Simulation summary

DFT (PBEsol) run on Al1 N3 Sc1 Y1 (P3m1, no. 156) finished: formation energy = -1.6 eV per atom
r2SCAN meta-GGA run on Cu1 Pt1 W1 (I4mm, no. 107) finished: density of states within about 0.2 eV of the Fermi level = 0.437 states/eV per atom, mean Fermi velocity = 5.084 10⁵ m/s, Drude plasma energy (mean over directions) = 5.238 eV, Drude plasma energy (in the basal plane) = 5.721 eV, resistivity times mean free path, ρλ (mean over directions) = 11.40 10⁻¹⁶ Ω m², resistivity times mean free path, ρλ (in the basal plane) = 9.691 10⁻¹⁶ Ω m²
DFT (PBEsol) run on O2 Se1 Sr1 Zr1 (P4mm, no. 99) finished: elastic constant C13 = 70.71 GPa, elastic constant C33 = 94.88 GPa, elastic constant C44 = 23.58 GPa, Poisson's ratio (Hill average) = 0.323, longitudinal speed of sound in a polycrystal = 5.303 km/s, transverse speed of sound in a polycrystal = 2.714 km/s
DFT (PBEsol) run on Al1 N3 Y2 (Immm, no. 71), biaxially strained by +0.8% in the (010) plane (remark: without LO-TO splitting) finished: highest zone-center phonon = 569 cm⁻¹
DFT (PBEsol) run on C4 Hf2 Ta1 V1 (I4/mmm, no. 139), with the lattice vectors of Hf2TaNbC4 finished: density of states within about 0.2 eV of the Fermi level = 0.414 states/eV per atom
r2SCAN meta-GGA run on Co1 Ni1 O2 Te2 (P4mm, no. 99), biaxially strained by +1.2% in the (001) plane finished: density of states within about 0.2 eV of the Fermi level = 0.446 states/eV per atom, spin polarisation near the Fermi level = 8.47 %, largest spin moment on one atom = 2.305 μB
DFT (PBEsol) run on LiO (P-62m), +2% uniaxial strain along [1-100] finished: energy relative to the unstrained cell = 1.260 meV/atom, uniaxial stress, positive in tension = 3.030 GPa
TASK run on Al2 Ca1 Te4 (I422, no. 97) finished: hole mass (harmonic mean over directions) = 0.536 m_e
HSE06 hybrid DFT run on Hg3 Mg2 Te5 (I-4m2, no. 119) finished: calculated smallest direct gap = 1.046 eV
HSE06 hybrid DFT run on Mo4 Nb1 V1 (Cmmm, no. 65) finished: density of states within about 0.2 eV of the Fermi level = 0.363 states/eV per atom
DFT-LDA run on CuInSe2 (Pm), at 0.5 GPa (remark: without LO-TO splitting) finished: highest zone-center phonon = 228 cm⁻¹; vs experimental value: CuInSe2 (I-42d) at ambient pressure: highest zone-centre phonon = 212 cm⁻¹ (unpolarised far-infrared reflectivity)
HSE06 hybrid DFT run on CaInPd2 (P4/mmm) finished: calculated band gap = 0.0 eV
DFT (PBEsol) run on K3O4Br (I4/mmm) finished: lowest optical phonon at the zone centre (negative if imaginary) = 20.26 cm⁻¹
r2SCAN+D3(BJ)-ATM run on Al3 As5 B1 Ga1 (R3m, no. 160) finished: calculated smallest direct gap = 0.488 eV
r2SCAN meta-GGA run on sodium hydrogen difluoride (NaHF2) (Pnnm, no. 58) finished: mean electronic relative permittivity = 1.740, long-wavelength refractive index (mean over directions) = 1.319; vs experimental value: NaHF2 (R-3m): refractive index = 1.26 (at 589 nm, middle principal value)
HISS+SOC run on C3 Hf1 Nb1 V1 (P-3m1, no. 164) finished: density of states within about 0.4 eV of the Fermi level = 0.246 states/eV per atom
PET-OMat-S (machine-learned potential) run on gallium(III) oxide (Ga2O3) (Ia-3, no. 206), at a pressure of 6 GPa finished: volume = 10 Å³ per atom; vs experimental value: Ga2O3 (C2/m) at ambient pressure: volume = 10.44 Å³/atom (273 K, diffraction)
HSE06 hybrid DFT run on Bi4 Ga1 In3 (P-4m2, no. 115) finished: formation energy = -0.1 eV per atom
HSE06 hybrid DFT run on TaWMo4 (Cmmm) finished: volume = 16 Å³ per atom
RPA@r2SCAN run on NiCu3 (Cmmm) finished: energy relative to the I4/mmm structure = 1.64 meV/atom
rVV10 run on Ge3 Pt1 S4 Se2 Te2 (P1, no. 1) finished: bulk modulus = 39 GPa
HSE06 hybrid DFT run on Er2 In2 S1 (R-3m, no. 166) finished: magnetic moment = 0.9 μB per atom
HSE06 hybrid DFT run on Cs1 Li1 Mg1 S2 (I-4m2, no. 119) finished: volume = 25 Å³ per atom
MGGAC run on Cd3 Sn1 Te4 (I-42m, no. 121) (remark: doubtful) finished: electron effective mass = 0.49 electron masses